First-principles data

formula  symmetry  case  method  volume per atom [Å³/atom]  expt.
sphalerite ZnSe  -  -  PBE  24  volume = 22.76 Å³/atom (diffraction)
fluorite-type Ga2Au  -  at a pressure of 10 GPa  PBE+D3  17  Ga2Au (Fm-3m) at ambient pressure: volume = 18.57 Å³/atom (diffraction)
Ti2CN  #123  superlattice with 1/1 periodicity  SevenNet-0 (machine-learned potential)  10  -
InAlP2  P3m1  -  PBE  24  -
ordered Ta0.5Nb0.5Mo  #225  -  PBEsol  16  -
rutile IrO2  -  -  PBE  11  volume = 10.68 Å³/atom (diffraction)
anti-CdI2-type Ta2C  -  -  PBE  14  volume = 13.77 Å³/atom (293 K, diffraction)
Al2CoRu  #123  -  PET-OMAD-S (machine-learned potential)  12  -
chalcopyrite GaAgTe2  -  -  PBEsol  30  volume = 29.51 Å³/atom (diffraction)
Zn2CaO3  #139  -  PBEsol  11  -
Hf2TiN3  P-3m1  -  PBE  11  -
beta-Mg2Si  -  -  PBE  21  volume = 21.22 Å³/atom (diffraction)